First-principles data

compound & space group & measured & theory & result \\
\hline
Sr2Au6GaSi & R-3m & - & r2SCAN meta-GGA & states at the Fermi level 0.30 per eV per atom \\
copper chromium disulfide & R3m, #160 & CuCrS2 (R3m): band gap = 0.83 eV (nanostructure, UV-vis-NIR absorption) & HSE06 hybrid DFT & computed band gap 1.54 eV \\
Ag2In2TeS3 & C2, #5 & - & r²SCAN+rVV10 & bulk over shear modulus 4.13; longitudinal sound speed 3.71 km/s; transverse sound speed 1.59 km/s; mean sound speed 1.79 km/s; Debye temperature 180 K; minimum lattice thermal conductivity 0.43 W/(m K) \\
Ca2PdZn3 & R-3m, #166 & - & r2SCAN meta-GGA & computed band gap 0.00 eV \\
Cs6Au2OCl2 & C2/m, #12 & - & r²SCAN+rVV10 & field gradient Vzz (O) -0.53 ×10²¹ V/m²; field gradient's asymmetry (O) 0.29; quadrupole coupling size (O) 0.327 MHz; highest NQR line (O) 0.096 MHz; field gradient Vzz (Cl) 0.35 ×10²¹ V/m²; field gradient's asymmetry (Cl) 0.74 \\
LiTl2ScF6 & Fm-3m, #225 & - & r²SCAN shifted to the HSE06 gap & onset of direct absorption at 10 per μm 5.65 eV; direct absorption at 589 nm 0.00 per μm; efficiency of an ideal solar cell 0.5 μm thick by direct absorption 0.0 % \\
CaLa3Pd12 & P4/mmm & - & r2SCAN meta-GGA & unscreened plasma energy of free electrons 3.96 eV; least unscreened plasma energy over polarisations 3.79 eV; lowest plasmon 1.02 eV; width of clear window above plasmon 0.00 eV; sunlight absorbed by an opaque piece 54 %; daylight through a 10 nm film 21 % \\
Ba2Pd4ZnGa3 & P-4m2 & - & r2SCAN meta-GGA & bulk modulus 75 GPa \\